First-principles data

| Crystal | Space group | System | observed | Functional | Remark | Result |
|---|---|---|---|---|---|---|
| AgCd2GaSe4 | I-42m | As substituting for Se, 1 in 16 | - | r²SCAN | - | cell spin magnetic moment 1 Bohr magnetons; highest spin moment of any atom 0.268 Bohr magnetons |
| Ta$_3$W | - | slab cut parallel to the (110) plane, thickness: approx. 9 Å | - | LDA | - | electronic density of states near the Fermi level (within about 0.2 eV) 0.991 states/eV per atom |
| Cd$_2$MgSTe$_2$ (010) surface | Cm | film thickness 4.4 Å | - | HSE | - | computed lowest direct bandgap 3.256 eV |
| CdGeSe$_4$Tl$_2$ | I-42m | neutral Ge-on-Se antisite defect, 32-atom simulation cell | - | GGA-PBEsol | - | computed ε(lowest unoccupied) − ε(highest occupied) 0.060 eV |
| Ag$_4$Au$_2$InSn$_3$ | Amm2 | - | - | PET-OMat-S (machine-learned potential) | - | frequency of the highest optical mode at Γ in the computed cell 134.8 cm⁻¹ |
| Ruddlesden–Popper Ba$_3$O$_7$Sn$_2$ | - | Sn-site Fe, 1 out of 4 | - | r2SCAN+rVV10 | - | computed largest spacing between adjacent energy levels near the Fermi level 0.267 eV; computed ε(lowest unoccupied) − ε(highest occupied) 0.000 eV |
| Cu$_2$KNaTe$_2$ | P-3m1 | Te-site Sb, 1 out of 8 | - | r²SCAN | doubtful | cell spin magnetic moment 0.374 Bohr magnetons; highest spin moment of any atom 0.031 Bohr magnetons |
| IrSi | P21/c | - | IrSi (Pnma): volume = 13.99 Å³/atom (diffraction) | r²SCAN | - | mean atomic volume 14 A^3/atom |
| AsN$_2$Ni$_4$Sb$_3$Sr$_4$ | P1 | - | - | PBEsol+DMFT | - | computed electronic band gap 0.0 eV |
| AsNb$_6$P$_7$Ta$_2$ | Pm | neutral native Nb interstitial, 32-atom supercell, referenced to the pure elements | - | HSE | doubtful: it includes the strain energy of another functional's geometry | formation energy 5.8 eV |
| Rh4ZnGe2 | P4/mmm | In substituting for Zn, 1 in 4 | - | WC | doubtful: it includes the strain energy of another functional's geometry | substitutional energy 1.0 eV |
| Al$_3$Ba$_6$O$_{12}$Sc | Amm2 | - | - | GGA-PBEsol | doubtful: the cell and its end members may not have kept one structure | excess enthalpy over a mechanical mixture of I4/mmm Ba$_3$Al$_2$O$_6$ and I4/mmm Ba$_3$Sc$_2$O$_6$ -1.196 meV per atom |
| Sc9Ni3PtAu5 | Cm | close pair | - | r2SCAN+rVV10 | doubtful: the cells may differ in a second way, such as a distortion that only some of them made, so their differences needn't come from the stated change | electronic density of states near the Fermi level (within about 0.4 eV) 0.637 states/eV per atom; pair interaction energy (negative = attractive) 0.051 eV |
| BaMg$_2$S$_3$ (010) surface | Immm | film thickness 12.9 Å | - | HSEsol | - | computed lowest direct bandgap 2.706 eV |
| Al$_3$CuMo$_2$ | P6$_3$/mmc | - | - | r²SCAN | - | D$_{calc}$ 6.657 g cm⁻³; mean nearest-neighbour (NN) spacing 2.553 angstrom; lattice parameter a 5.028 angstrom; lattice constant c 7.665 angstrom; mean separation ⟨d⟩ between molybdenum and its 16 closest neighbors 2.913 angstrom |
| Au$_{12}$InMg$_3$ | P4/mmm | - | - | vdW-DF2 | - | electronic density of states near the Fermi level (within about 0.4 eV) 0.310 states/eV per atom |
| AuGaZr$_6$ | Pm-3 | Ga-site Al, 1 out of 4 | - | GAM | doubtful: it includes the strain energy of another functional's geometry | substitutional energy 0.4 eV |
| AlPd | P2$_1$3 | Al-site Co, 1 out of 16 | - | HSEsol | - | electronic density of states near the Fermi level (within about 0.4 eV) 0.261 states/eV per atom; spin polarisation of the electronic states near the Fermi level 6.91 %; cell spin magnetic moment 2.216 Bohr magnetons; highest spin moment of any atom 2.514 Bohr magnetons |
| AlPd$_3$ | Pm-3m | - | - | EAM (force field) | - | arithmetic mean of the Voigt and Reuss shear moduli 43.30 GPa; Young's modulus E in the Hill approximation 118.7 GPa; c$_{11}$ 188.6 GPa; c$_{12}$ 135.0 GPa; c$_{44}$ 59.71 GPa; ν$_H$ 0.371 |
| AuCuF6 | P21/c | (010) surface, 8.3 Å film | - | GGA-PBEsol | - | surface energy γ 0.5 J/m^2 |
| Pt$_2$Si$_3$ | P6$_3$/mmc | Si-site Au (4-fold site), 1 out of 18 | - | MS-B86bl | - | electronic density of states near the Fermi level (within about 0.4 eV) 0.266 states/eV per atom |
| Nb2Ru | - | (001) film, about 10 Å thick, with V for the outermost Nb | - | r²SCAN | - | electronic density of states near the Fermi level (within about 0.2 eV) 0.802 states/eV per atom; spin polarisation of the electronic states near the Fermi level 58.03 %; highest spin moment of any atom 2.301 Bohr magnetons |
| Co$_4$Ni (010) surface | Immm | film thickness 7.0 Å | - | PET-OMat-S (machine-learned potential) | - | surface energy γ 2.6 J/m^2 |
| Ag$_2$LaSn$_2$ | P4/nmm | Sn-site In (4-fold site), 25% In-doped | - | LAK | - | electronic density of states near the Fermi level (within about 0.4 eV) 0.365 states/eV per atom |
| Chevrel-phase Mo$_6$NaSe$_8$ | - | Se-site S (next to 4 Mo), 1 out of 16 | - | r²SCAN | - | substitutional energy -0.3 eV |
| RuNi2Cu | P-6m2 | - | - | SevenNet-l3i5 (machine-learned potential) | without LO-TO splitting | top zone-centre optical mode 265 cm⁻¹ |
| Ir$_8$O$_{15}$Si | P1 | pair arrangement: intermediate | - | PET-OMAD-S (machine-learned potential) | - | pair interaction energy (negative = attractive) -0.563 eV |
| Au$_2$Cu$_3$Pt$_2$ (001) surface | P-1 | film thickness 12.3 Å | - | r2SCAN+SOC | - | electronic density of states near the Fermi level (within about 0.2 eV) 0.448 states/eV per atom |
| RuSeSn | - | slab cut parallel to the (010) plane, around 9 Å in thickness, indices relative to the ordered structure's axes | - | r²SCAN | - | work function 4.5 eV |
| MnP-type rhodium germanide (001) surface | - | film thickness 6.5 Å | - | GGA-PBEsol | - | mean nearest-neighbour (NN) spacing 2.436 angstrom; slab thickness between the outermost nuclei 5.457 angstrom; minimum interatomic distance 2.429 angstrom |
| BrCa$_4$IN$_2$ (11-20) surface | R-3m | film thickness 5.6 Å | - | HISS+SOC | - | computed electronic band gap 1.6 eV |
| BiCl$_6$Cu$_2$K | R-3 | - | - | DD-PBE0 | - | computed largest spacing between adjacent energy levels near the Fermi level 4.511 eV; computed ε(lowest unoccupied) − ε(highest occupied) 4.511 eV |